## intermetallic MgAu$_2$Zn (P4/mmm)
r2SCAN results
ρ$_{ph}$(300 K) in the ab plane: 8.029 μΩ-cm
c-axis resistivity due to electron-phonon scattering at room temperature: 8.043 μΩ-cm
electron-phonon coupling constant λ: 0.509
average distance an electron travels between collisions at room temperature: 12.19 nm

## intermetallic BaMgGa (P4/nmm), on the lattice of BaMgSi
PBEsol results
ρ$_{ph}$(300 K) in the ab plane: 46.08 μΩ-cm
c-axis resistivity due to electron-phonon scattering at room temperature: 284.2 μΩ-cm
electron-phonon coupling constant λ: 0.508
average distance an electron travels between collisions at room temperature: 3.423 nm

## intermetallic Mg$_2$Y$_3$In (P$\bar{3}$m1)
r2SCAN results
ρ$_{ph}$(300 K) in the ab plane: 44.54 μΩ-cm
c-axis resistivity due to electron-phonon scattering at room temperature: 46.89 μΩ-cm
electron-phonon coupling constant λ: 0.276
average distance an electron travels between collisions at room temperature: 4.989 nm

## hafnium rhenium silicide (HfReSi) (P$\bar{6}$2m), on the lattice of TaReSi
PBEsol results
ρ$_{ph}$(300 K) in the ab plane: 71.31 μΩ-cm
c-axis resistivity due to electron-phonon scattering at room temperature: 20.00 μΩ-cm
electron-phonon coupling constant λ: 0.187
average distance an electron travels between collisions at room temperature: 9.428 nm

## silver copper indium sulfide (AgCu$_2$InS$_4$) (I$\bar{4}$2m)
r2SCAN results
ρ$_{ph}$(300 K) in the ab plane: 41.47 μΩ-cm
c-axis resistivity due to electron-phonon scattering at room temperature: 34.78 μΩ-cm
electron-phonon coupling constant λ: 0.376
average distance an electron travels between collisions at room temperature: 4.929 nm

## intermetallic W$_2$TaMo$_3$ (P4mm), on the lattice of Ti2TaMo3
PBEsol results
ρ$_{ph}$(300 K) in the ab plane: 4.808 μΩ-cm
c-axis resistivity due to electron-phonon scattering at room temperature: 5.426 μΩ-cm
electron-phonon coupling constant λ: 0.259
average distance an electron travels between collisions at room temperature: 18.19 nm

## niobium vanadium nitride (NbVN$_2$) (P3m1)
r2SCAN results
ρ$_{ph}$(300 K) in the ab plane: 90.40 μΩ-cm
c-axis resistivity due to electron-phonon scattering at room temperature: 80.35 μΩ-cm
electron-phonon coupling constant λ: 0.879
average distance an electron travels between collisions at room temperature: 2.273 nm

## intermetallic NiCu$_2$Zn (P4/mmm)
PBEsol results
ρ$_{ph}$(300 K) in the ab plane: 3.093 μΩ-cm
c-axis resistivity due to electron-phonon scattering at room temperature: 7.149 μΩ-cm
electron-phonon coupling constant λ: 0.109
average distance an electron travels between collisions at room temperature: 30.54 nm

## rutile-type IrO$_2$
r2SCAN results
ρ$_{ph}$(300 K) in the ab plane: 7.354 μΩ-cm
c-axis resistivity due to electron-phonon scattering at room temperature: 12.25 μΩ-cm
electron-phonon coupling constant λ: 0.166
average distance an electron travels between collisions at room temperature: 15.53 nm
measured: resistivity 28 μΩ cm (rutile, single crystal, in the basal plane, 300 K, resistivity), resistivity 49 μΩ cm (rutile, single crystal, along c, 300 K, resistivity)

## ZnZr6Sn (P-6m2)
r2SCAN results
remark: doubtful
ρ$_{ph}$(300 K) in the ab plane: 98.44 μΩ-cm
c-axis resistivity due to electron-phonon scattering at room temperature: 52.84 μΩ-cm
electron-phonon coupling constant λ: 0.251
average distance an electron travels between collisions at room temperature: 6.538 nm

## intermetallic Pd$_2$InAl (P6$_3$/mmc)
r2SCAN results
ρ$_{ph}$(300 K) in the ab plane: 6.301 μΩ-cm
c-axis resistivity due to electron-phonon scattering at room temperature: 10.86 μΩ-cm
electron-phonon coupling constant λ: 0.275
average distance an electron travels between collisions at room temperature: 15.70 nm

## lanthanum cobalt boride (LaCo$_2$B$_2$) (I4/mmm), at 6 GPa
PBEsol results
ρ$_{ph}$(300 K) in the ab plane: 22.75 μΩ-cm
c-axis resistivity due to electron-phonon scattering at room temperature: 12.62 μΩ-cm
electron-phonon coupling constant λ: 0.314
average distance an electron travels between collisions at room temperature: 7.960 nm
measured: LaCo2B2 (I4/mmm) at ambient pressure: resistivity 70 μΩ cm (polycrystal, 300 K, DC four-probe)

## HfTa2Zr3N6 (P-6m2)
r2SCAN results
ρ$_{ph}$(300 K) in the ab plane: 88.17 μΩ-cm
electron-phonon coupling constant λ: 0.645
average distance an electron travels between collisions at room temperature: 3.432 nm

## intermetallic Nb$_6$MoZn (I4/mmm)
r2SCAN results
ρ$_{ph}$(300 K) in the ab plane: 49.97 μΩ-cm
c-axis resistivity due to electron-phonon scattering at room temperature: 67.68 μΩ-cm
electron-phonon coupling constant λ: 1.284
average distance an electron travels between collisions at room temperature: 1.821 nm

## trigonal BaSi$_2$, +1.5% biaxial strain in the (0001) plane, other dimensions held
PBEsol results
ρ$_{ph}$(300 K) in the ab plane: 25.30 μΩ-cm
c-axis resistivity due to electron-phonon scattering at room temperature: 48.88 μΩ-cm
electron-phonon coupling constant λ: 0.467
average distance an electron travels between collisions at room temperature: 6.890 nm

## hafnium vanadium indium nitride (HfVInN) (P$\bar{3}$m1)
r2SCAN results
ρ$_{ph}$(300 K) in the ab plane: 34.10 μΩ-cm
c-axis resistivity due to electron-phonon scattering at room temperature: 130.0 μΩ-cm
electron-phonon coupling constant λ: 0.439
average distance an electron travels between collisions at room temperature: 4.858 nm